First-principles data

formula & space group & case & measured & theory & remark & result \\
\hline
Pb2ZrSnO6 & P4mm & -2.4% uniaxial strain along [001] & - & DFT-PBE & - & mean electron mass 0.33 m_e \\
Ga3AsSb2 & Cc & Cc order & - & DFT-PBEsol & - & energy of formation -0.2 eV/atom \\
FeCl₂ (ferrous chloride) & C2/m & - & FeCl2 (R-3m): saturation moment per atom 1.467 μB (single crystal, in a saturating field, 4.2 K, saturation magnetisation above the metamagnetic transition) & DFT (LDA) & not the ground state & net moment 0.0 μB/atom \\
AlSn & P6₃/mmc & - & - & DFT-r2SCAN & - & density of states within about 0.2 eV of the Fermi level 0.420 states/eV per atom; mean Fermi velocity 11.09 10⁵ m/s \\
MgS (magnesium sulfide) & P3m1 & - & MgS (Fm-3m): density 2.68 g/cm³ (pycnometry) & DFT-PBE & - & density 2.024 g/cm³; mean distance to the nearest neighbour 2.466 Å; lattice constant a 4.034 Å; lattice constant c 26.24 Å; mean distance from the Mg site to its 4 nearest neighbours 2.467 Å \\
PbHgSeTe & P3m1 & - & - & DFT-PBE & - & volume 38 Å³/atom \\
HgMn₃Te₄ & P3̄m1 & non-spin-polarized & - & DFT (LDA) & - & density of states within about 0.4 eV of the Fermi level 1.141 states/eV per atom \\
HfZrN₂ & P4/nmm & - & - & DFT-PBE & - & bulk modulus 256 GPa \\
NiCu & P6̄m2 & - & - & PBE+SOC & - & theoretical band gap 0.0 eV \\
In₂CS & P3m1 & +2% biaxial strain in (0001), no Poisson relaxation & - & DFT-HSE06 & - & theoretical smallest direct gap 0.404 eV \\
BaAl₂HfO₆ & P2₁/m & - & - & DFT-PBE & - & hole mass (harmonic mean over directions) 1.462 m_e \\
rutile zinc fluoride & P4₂/mnm & - & bulk modulus 110.54 GPa (rutile, 298 K, adiabatic, Hill average of single-crystal constants, ultrasonic pulse) & DFT-PBE & - & bulk modulus 98 GPa \\